Simulation summary

Compound	Symmetry	Case	Functional	Volume per atom [A^3/atom]	observed
Zr2NiSi2	P4/mbm	-	GGA-PBEsol	15.8	-
Al5 Pt1	C2/m, #12	-	optB86b-vdW	15.6	-
Ge3 Si1 Ta4 Ti4	Amm2, #38	-	GGA-PBEsol	16.6	-
Al2 Rh1 Ru2 Ti1	P4mm, #99	-	WC	13.7	-
As1 B3 In1 P1 Sb2	P1, #1	-	PET-OMat-S (machine-learned potential)	18.7	-
rock-salt BaO	Fm-3m	at 1 GPa	r2SCAN meta-GGA	21.0	-
BeMg3SeTe3	P3m1	-	HSE06 hybrid DFT	28.9	-
As1 Se1 Ta1	Pbcm, #57	-	SevenNet-0 (machine-learned potential)	19.1	-
B1 tantalum(IV) carbide	-	uniaxial strain ∥ [111]: +1.5%	r2SCAN meta-GGA	11.2	unstrained TaC (Fm-3m): volume 11.04 Å³/atom (diffraction)
Ba3 Mg1 O1	Pm-3m, #221	-	optB88-vdW	34.2	-
Ni5GaAs	P4/mmm	-	SevenNet-l3i5 (machine-learned potential)	12.3	-
Ga5P4Sb	R3m	at 6 GPa	SG4	20.0	-